Compound; Symmetry; System; Theory; Remark; Computed smallest direct gap [eV]; lab value
GeBi2Te4; I-4m2; -; PBE0; doubtful: the step to a band edge, which was taken from another method's bands, may not hold here; 0.932; GeBi2Te4 (alloy, R-3m): band gap 0.18 eV (10 K, photon-energy-dependent ARPES)
magnesium zinc oxide MgZn2O3; P3m1; -; HSE06@PBE; -; 2.911; MgZn2O3 (alloy, P63mc): band gap 3.99 eV (film, optical transmission)
BiSbSeTe2; C2/m; -; GLLB-SC; -; 0.397; -
ordered Zr0.5Ti0.5O2; P21/m; (100) plane strained biaxially by -1.5%; GGA-PBE; -; 2.879; unstrained Zr0.5Ti0.5O2 (alloy, Pbcn): band gap 3.65 eV (diffuse reflectance at room temperature)
tausonite (SrTiO3); -; uniaxially strained by +0.8% along [111]; PW91; -; 2.195; unstrained SrTiO3 (Pm-3m): smallest direct gap 3.74 eV (photoelectrolysis quantum efficiency)
ordered Ga0.5Al0.5N; P3m1; biaxially strained by -3.6% in the (0001) plane, cell otherwise fixed; HSE06@PBE; -; 4.197; -
ordered Na0.75Rb0.25F; Cmmm; -; HSE06@PBE; -; 7.510; -
CdZnW2O8; P2; -; LDA; -; 2.882; -
ordered GaP0.25As0.75; R3m; (0001) plane strained biaxially by +1%; r2SCAN+D4; -; 0.775; GaP0.25As0.75 (alloy, F-43m): band gap 1.72 eV (film, photoluminescence)
ordered Al0.5Ga1.5O3; Cm; (001) plane strained biaxially by -0.75%; HSE06@PBE; -; 4.618; Al0.5Ga1.5O3 (alloy, monoclinic beta, C2/m): band gap 5.15 eV (film, XPS energy loss onset)
InGaPAs; R3m; +2% biaxial strain in the (0001) plane; WC; doubtful: the gap is so narrow that the bands may be crossed or inverted; 0.147; -
Pb4SnS4Te; R3m; +4.5% uniaxial strain along [010], other dimensions held; GGA-PBEsol; doubtful: the gap is so narrow that the bands may be crossed or inverted; 0.267; -